| Compound | Space group | Case | Method | Remark | Volume per atom [Å3/atom] | expt. |
|---|---|---|---|---|---|---|
| Ti5Nb4Al | P4/mmm, #123 | - | HSE06 | doubtful: it relaxed to a cell whose proportions differ from the given one's by over 8% | 17.3 | - |
| Ti4Ru2NiAl9 | P4mm, #99 | +2% uniaxial strain along [001] | r2SCAN | - | 14.8 | - |
| LaInS2 | R-3m, #166 | - | TM | - | 28.2 | - |
| HfZr3Sb2P2 | P3m1 | - | r2SCAN | - | 21.1 | - |
| WMoRu5Ir | C2 | - | MACE-MPA-0 (machine-learned potential) | - | 14.5 | - |
| RuC | Immm, #71 | - | PET-MAD-S 1.6 (machine-learned potential) | - | 10.6 | - |
| 1T-NbTe2 | P-3m1 | - | HSE06+D3(BJ) | - | 24.1 | NbTe2 (C2/m): volume 26.20 Å³/atom (diffraction) |
| C2N2 | Pbca, #61 | at 1 GPa | rev-vdW-DF2 | - | 14.8 | - |
| C4H4Cl2 | P-1, #2 | at 1.5 GPa | PET-OMAD-S+D3(BJ) (machine-learned potential) | - | 11.2 | - |
| Sc4Pd4SnPb | P4/mnc, #128 | - | MACE-MPA-0 (machine-learned potential) | - | 19.7 | - |
| Sn4S5Te3 | P3m1, #156 | +1% uniaxial strain along [1-100] | rev-vdW-DF2 | - | 26.2 | - |
| Hg3Be2Se4Te | Imm2 | - | r2SCAN | - | 24.7 | - |